## trigonal Co$_{2}$AlPb$_{2}$ (P-3m1, #164)
EAM (force field) results
mean atomic volume: 22 Å3/atom

## Pb2SeTe (P3m1)
PET-OMat-S (machine-learned potential) results
mean atomic volume: 41 Å3/atom

## monoclinic WMoS$_{2}$Se$_{2}$ (Pm, #6), (001) biaxial strain, ε = +1.5%
GFN1-xTB (tight binding) results
remark: doubtful: it relaxed to a cell whose proportions differ from the given one's by over 8%
mean atomic volume: 18 Å3/atom

## rhombohedral InGaSbAs (R3m, #160)
PET-OMat-S (machine-learned potential) results
mean atomic volume: 30 Å3/atom

## KCoO2 (Cmme), +2% biaxial strain in the (110) plane
PBEsol results
mean atomic volume: 14 Å3/atom
lab value: unstrained KCoO2 (P4/nmm): volume = 14.36 Å³/atom (diffraction)

## tetragonal In$_{2}$S$_{3}$ (indium sulphide) (I4$_{1}$/amd, #141), (001) biaxial strain, ε = -1%
LDA results
mean atomic volume: 23 Å3/atom
lab value: unstrained In2S3 (I41/amd): volume = 23.49 Å³/atom (293 K, diffraction)

## wurtzite boron monophosphide (P6$_{3}$mc, #186), (0001) biaxial strain, ε = +2%
PBE results
mean atomic volume: 12 Å3/atom
lab value: unstrained BP (F-43m): volume = 11.68 Å³/atom (diffraction)

## siderite (FeCO3) (R-3c)
PBEsol results
mean atomic volume: 9 Å3/atom
lab value: volume = 9.75 Å³/atom (diffraction)

## tetragonal Cs$_{2}$AuF$_{4}$ (I4/mmm, #139)
PBE results
mean atomic volume: 23 Å3/atom

## orthorhombic LaPb$_{2}$NbO$_{6}$ (Amm2, #38)
PBEsol results
mean atomic volume: 18 Å3/atom

## hexagonal La2O2S (P-3m1), +1.2% biaxial strain in the (10-10) plane
SevenNet-0 (machine-learned potential) results
mean atomic volume: 20 Å3/atom
lab value: unstrained La2O2S (P-3m1): volume = 19.70 Å³/atom (diffraction)

## Ca3CoO4F (I4/mcm)
PBE+U results
mean atomic volume: 13 Å3/atom